Calculated properties

With DFT-LDA, we obtain for Li2NbSbO6 in R3, #146 (R3 site ordering, fraction of unlike pairs = 54%) an a-axis lattice constant of 5.171 angstrom, a unit cell dimension c of 14.44 angstrom, a ρ of 4.833 g/cm³ and a mean NN distance of 1.891 angstrom.
With DFT (PBEsol), we obtain for scandium aluminate (ScAlO3) in C2/m, #12 (-2.25% uniaxial deformation along [100]) an a-axis lattice constant of 12.31 angstrom, a unit cell dimension b of 3.136 angstrom, a unit cell dimension c of 5.871 angstrom, a ρ of 3.591 g/cm³, a mean NN distance of 1.829 angstrom and a smallest first-neighbour distance of oxygen of 1.764 angstrom. In experiments on unstrained ScAlO3 (perovskite, Pnma), the density is 4.28 g/cm³.
Calculations on a sheet of Hg6Si2O7 (-1.2% uniaxial strain along a shortest lattice vector) with DFT (PBE) yield an a-axis lattice constant of 5.675 angstrom, a unit cell dimension b of 9.822 angstrom, a mean NN distance of 1.831 angstrom, a separation of the outermost nuclei along the surface normal of 4.411 angstrom, a smallest first-neighbour distance of mercury of 2.102 angstrom and a longest center-to-vertex distance in the Hg coordination polyhedron of 2.113 angstrom.
Calculations on AlInPAs in R3m, #160 ((11-20) biaxial strain, ε = +1.6%) with DFT (PBE) yield an a-axis lattice constant of 4.175 angstrom, a unit cell dimension c of 20.53 angstrom, a ρ of 4.033 g/cm³, a mean NN distance of 2.470 angstrom, a smallest first-neighbour distance of indium of 2.567 angstrom and a longest center-to-vertex distance in the In coordination polyhedron of 2.703 angstrom.
With DFT (PBE), we obtain for PtPdGeSi in P21/m, #11 ((001) biaxial strain, ε = +1%) an a-axis lattice constant of 5.801 angstrom, a unit cell dimension b of 3.649 angstrom, a unit cell dimension c of 6.104 angstrom, a ρ of 10.34 g/cm³, a mean NN distance of 2.472 angstrom and a smallest first-neighbour distance of germanium of 2.552 angstrom.
Calculations on ordered Mg0.4Zn0.6O in I-4m2, #119 (under 12 GPa pressure) with DFT (PBE) yield an a-axis lattice constant of 3.207 angstrom, a unit cell dimension c of 21.97 angstrom, a ρ of 4.773 g/cm³ and a mean NN distance of 1.939 angstrom.
Calculations on H2YGaO4 in Pm, #6 with DFT (PBE) yield an a-axis lattice constant of 4.683 angstrom, a unit cell dimension b of 3.285 angstrom, a unit cell dimension c of 5.189 angstrom, a ρ of 4.675 g/cm³, a mean NN distance of 1.438 angstrom and a conventional unit cell angle β of 91.60 deg.
With DFT (PBEsol), we obtain for chalcopyrite In0.5Ga0.5P an a-axis lattice constant of 5.667 angstrom, a unit cell dimension c of 11.24 angstrom, a ρ of 4.535 g/cm³, a mean NN distance of 2.407 angstrom, a smallest first-neighbour distance of gallium of 2.363 angstrom and a longest center-to-vertex distance in the Ga coordination polyhedron of 2.363 angstrom.
Calculations on ThAl in Cmcm, #63 with r2SCAN meta-GGA yield an a-axis lattice constant of 4.489 angstrom, a unit cell dimension b of 11.46 angstrom, a unit cell dimension c of 4.183 angstrom, a ρ of 7.999 g/cm³ and a mean NN distance of 2.911 angstrom. Experimentally, it has a = 4.42 Å (on the paper's own axes) and a density of 8.111 g/cm³ (X-ray density).
Calculations on Pb3ZrHfSnO9 in Pm, #6 (+0.5% uniaxial deformation along [100]) with DFT (PBEsol) yield an a-axis lattice constant of 5.942 angstrom, a unit cell dimension b of 4.106 angstrom, a unit cell dimension c of 9.188 angstrom, a ρ of 9.030 g/cm³, a mean NN distance of 2.100 angstrom and a smallest first-neighbour distance of hafnium of 1.989 angstrom.
Calculations on TiSiC2 in R3m with DFT (PBE) yield an a-axis lattice constant of 3.192 angstrom, a unit cell dimension c of 16.11 angstrom, a ρ of 3.504 g/cm³, a mean NN distance of 1.939 angstrom, a smallest first-neighbour distance of silicon of 1.910 angstrom and a longest center-to-vertex distance in the Si coordination polyhedron of 1.933 angstrom.
With DFT (PBE), we obtain for sphalerite (zinc sulfide) (under 3 GPa pressure) an a-axis lattice constant of 5.379 angstrom, a ρ of 4.158 g/cm³, a mean NN distance of 2.329 angstrom, a smallest first-neighbour distance of sulfur of 2.329 angstrom, a longest center-to-vertex distance in the S coordination polyhedron of 2.329 angstrom and a ΔV/V0 of -3.918 %. When ZnS (cubic, F-43m) at ambient pressure is measured, a = 5.409 Å. When ZnS (β, F-43m) at ambient pressure is measured, the density is 4.09 g/cm³ (300 K).